formula & space group & system & functional & remark & computed minimum direct band gap [eV] & measured \\
\hline
rhombohedral BaTiO3 & R3m & at 5 GPa & B3LYP & - & 4.402 & BaTiO3 (P4mm) at ambient pressure: smallest direct gap = 3.05 eV (298 K, optical absorption) \\
zirconium disulfide (ZrS$_2$) & Pca2$_1$ & - & r²SCAN & - & 1.465 & - \\
ZrSnS4 & - & sheet & LDA & doubtful: the gap is so narrow that the bands may be crossed or inverted & 0.802 & - \\
CdSe & P63mc & on the lattice of CdS & SCAN & - & 1.277 & unstrained CdSe (wurtzite, P63mc): band gap = 1.73 eV (at Γ) \\
Li$_3$SrAlTe$_4$ & P$\bar{4}$3m & +1% biaxial strain parallel to (001) & HSEsol & - & 2.080 & - \\
MoS2 & - & sheet & HSE06 & - & 2.162 & - \\
SbSeS & C2/m & keeping the BiSeS lattice & PBE+D3(BJ) & - & 0.620 & - \\
Ga$_5$InN$_6$ & P3m1 & +1% biaxial strain parallel to (0001) & HSE06@PBE & - & 1.950 & - \\
ordered W$_{0.5}$Mo$_{0.5}$SSe & P3m1 & - & optB88-vdW & - & 1.453 & W0.5Mo0.5SSe (alloy, P63/mmc): optical gap = 1.74 eV (nanostructure, UV-Vis absorbance) \\
indium monotelluride (InTe) & - & sheet, isotropic in-plane strain of +2% & PBEsol & - & 1.062 & - \\
ordered W$_{0.25}$Mo$_{0.75}$Se$_2$ & Pmm2 & - & rev-vdW-DF2 & - & 1.090 & - \\
epsilon-FeSi & P213 & -1% biaxial strain in the (111) plane & PBE0 & - & 2.264 & unstrained FeSi (cubic FeSi (B20), P213): smallest direct gap = 0.07 eV (single crystal, 7 K, spectroscopic ellipsometry) \\